Simulation summary

Within HSE06, Sc2Ni2O7 [Fd-3m] (remark: doubtful: the k-points may have missed a band edge, or a crossing of bands) is found to have a calculated band-gap energy of 1.8 eV. Pt2TiTeSe5 [Cm] was studied in PBEsol, where its lowest optical phonon frequency at Γ (imaginary shown as negative) equals 70.13 1/cm. K6Bi2SC4O16 [Fd-3] was studied in PBEsol, where its near-Fermi-level density of states (DOS, window half-width ≈ 0.4 eV) equals 0.197 states/eV per atom. Within r2SCAN, HfTa4MoSi4 [P4/m] is found to have a near-Fermi-level density of states (DOS, window half-width ≈ 0.2 eV) of 0.553 states/eV per atom. Within PET-OMat-S (machine-learned potential), LiLaPd [P-62m] (remark: without LO-TO splitting) is found to have a highest-frequency Γ mode without LO–TO splitting of 345 1/cm. Within PBEsol, ordered Al0.25Ga0.75As0.25Sb0.75 [P3m1] ((0001)-plane biaxial strain: +2%) is found to have a near-Fermi-level density of states (DOS, window half-width ≈ 0.2 eV) of 0.047 states/eV per atom, an E_strain of 7.739 meV/atom and a direction-averaged in-plane stress σ_ip (positive for tension) of 2.292 GPa. C2H5N7O4 [P21/c] was studied in rVV10, where its volume equals 9 Å³ per atom. In experiments on C2H5N7O4 (P21/c), the volume is 9.37 Å³/atom (153 K, diffraction). Within HISS, Mo3Co4Sn2 [P-3m1] (shear strain of +1.12% between the [1-100] and [0001] directions) is found to have a calculated band-gap energy of 0.0 eV. Cs2SiH6 [Fm-3m] (uniaxial strain ∥ [001]: +2%, transverse dimensions constant) was studied in PBEsol, where its electron effective mass equals 0.43 mₑ. Mo5Sn [Cmmm] was studied in PET-MAD-S 1.6 (machine-learned potential), where its formation energy per atom equals 0.2 eV per atom. Ga4Al3N4As3 [Imm2] was studied in PBEsol, where its incompressibility equals 121 GPa. PbCr2O5 [P21/m] was studied in CHGNet 0.3.0 (machine-learned potential) (remark: not the ground state), where its G_H equals 18.70 GPa, its modulus of elasticity (Hill average) equals 48.03 GPa, its Poisson's ratio (Voigt–Reuss–Hill average) equals 0.284, its v_L (polycrystal) equals 3.284 km s⁻¹, its v_t (polycrystal) equals 1.804 km s⁻¹ and its θ_D^el equals 247.7 K.